At the PBE level, CuAu-I ordered InGaAs2 [P-4m2, no. 115] (+0.75% (001) biaxial strain) shows a strain energy per atom of 0.685 meV per atom and an average in-plane stress (tensile positive) of 0.615 GPa. According to PW91, cubic F6 K1 Na2 Sc1 [Fm-3m, no. 225] has a theoretical bandgap energy of 5.27 eV. According to LDA, MgZn5O6 [Cm] (remark: doubtful: it includes the strain energy of another functional's geometry) has an enthalpy of formation of -1.86 eV atom⁻¹. At the PBE level, vacancy-ordered double perovskite K2PtI6 [Fm-3m, no. 225] shows an average volume per atom of 41.2 Å³/atom. As measured, K2PtI6 (P4/mnc) has a volume of 37.90 Å³/atom (diffraction). According to SevenNet-0 (machine-learned potential), orthorhombic Ru3 Si3 Ta2 V1 [Amm2, no. 38] has an average volume per atom of 14.6 Å³/atom. At the rev-vdW-DF2 level, trigonal Mo3 Se2 Te6 W1 [P3m1, no. 156] (+3% (0001) biaxial strain) shows a strain energy per atom of 20.59 meV per atom and an average in-plane stress (tensile positive) of 4.444 GPa. At the PBEsol level, orthorhombic Hf1 O6 Sr2 Ti1 [Pmm2, no. 25] (uniaxial [100] strain of +1.5%) shows a strain energy per atom of 2.400 meV per atom and a longitudinal stress in uniaxial tension (+) or compression (−) of 4.158 GPa. According to PBEsol, monoclinic Al1 Ga1 In2 Sb4 [Pm, no. 6] ((100) plane strained biaxially by +1.6%, remaining dimensions unchanged) has a ⟨dNN⟩ of 2.721 Å, a shortest Sb–X distance (X in the first shell) of 2.674 Å and a maximum first-shell Sb–neighbour separation r_max of 2.856 Å. According to PBE, tetragonal La2 Mg1 Ni2 [P4/mbm, no. 127] has an average volume per atom of 22.6 Å³/atom. According to PET-MAD-S 1.6+D3(BJ) (machine-learned potential), HfSSe [C2/m] (at 1.5 GPa) has a min. optical phonon freq. at Γ (imag. as negative) of 56.21 cm-1. At the LDA level, tetragonal Co3 Ni3 Pt2 [P-4m2, no. 115] (-0.8% (001) biaxial strain) shows a density of electronic states g(E) within roughly 0.2 eV on either side of the Fermi level of 1.323 states/eV per atom, a spin polarisation in the vicinity of the Fermi level of -46.85 %, a maximum local spin moment of 1.562 μB, a strain energy per atom of 1.291 meV per atom and an average in-plane stress (tensile positive) of -2.549 GPa. At the PBE level, tetragonal Al1 N4 Sc3 [I4/mmm, no. 139] shows a C33 of 394.4 GPa, a C44 of 176.2 GPa, a Poisson's ratio (Hill) of 0.199, a polycrystalline longitudinal sound velocity of 9.920 km s⁻¹, a transverse elastic wave velocity in the polycrystal of 6.082 km s⁻¹ and a θD from elastic constants of 903.1 K. According to GLLB-SC, W2Mo2S5Se3 [Pm] (+2.4% uniaxial strain along [100]) has a theoretical direct gap Eg,dir of 1.681 eV. At the mBJ level, CdMn3Te4 [R3m] shows a net spin moment of 1.87 μB per atom. According to r2SCAN, orthorhombic Co1 Fe1 Ni1 Pt1 [Pmmm, no. 47] (+2% (001) biaxial strain) has a density of electronic states g(E) within roughly 0.2 eV on either side of the Fermi level of 0.499 states/eV per atom, a ⟨vF⟩ of 4.471 10⁵ m/s, a spin polarisation in the vicinity of the Fermi level of -39.08 % and a maximum local spin moment of 3.179 μB. According to PET-OMat-S (machine-learned potential), orthorhombic Co3 Cu3 La2 [Pmmm, no. 47] (-1.2% (001) biaxial strain) has an average volume per atom of 15.8 Å³/atom.